Simulation summary

crystal & symmetry & system & theory & remark & maximum zone-center phonon frequency (no LO-TO splitting) [cm^-1] & observed \\
\hline
GaRhLi$_{2}$ & F$\bar{4}$3m, no. 216 & - & PET-OMAD-S (machine-learned potential) & without LO-TO splitting & 431 & - \\
ordered In$_{0.25}$Al$_{0.75}$As & P$\bar{4}$3m, no. 215 & - & PET-OMAD-S (machine-learned potential) & without LO-TO splitting & 351 & - \\
SrSi$_{2}$ (strontium disilicide) & R$\bar{3}$m, no. 166 & - & r²SCAN & without LO-TO splitting & 403 & - \\
KTiS2 & P-3m1 & - & r²SCAN & without LO-TO splitting & 388 & - \\
ZrPd$_{2}$Si$_{2}$ & I4/mmm, no. 139 & - & GGA-PBEsol & without LO-TO splitting & 531 & - \\
hcp hafnium & - & pressure: 6 GPa & GGA-PBE & without LO-TO splitting & 117 & - \\
half-Heusler lithium zinc phosphide & - & - & GGA-PBEsol & without LO-TO splitting & 385 & highest zone-centre phonon 363 cm⁻¹ (Raman scattering) \\
NaCl-type barium sulfide & - & - & GGA-PBEsol & without LO-TO splitting & 147 & highest zone-centre phonon 150 cm⁻¹ (infrared reflection TO mode) \\
MgPd$_{2}$Ca$_{2}$ & Immm, no. 71 & - & GGA-PBEsol & without LO-TO splitting & 290 & - \\
rock-salt rubidium chloride & Fm$\bar{3}$m, no. 225 & - & GGA-PBE & without LO-TO splitting & 102 & RbCl (Fm-3m): highest zone-centre phonon 118 cm⁻¹ (film, far-infrared transmission) \\
antiperovskite InLu$_{3}$N & - & - & PET-OMAD-S (machine-learned potential) & without LO-TO splitting & 402 & - \\
Al2NP & P3m1 & - & PET-OMAD-S (machine-learned potential) & without LO-TO splitting & 665 & - \\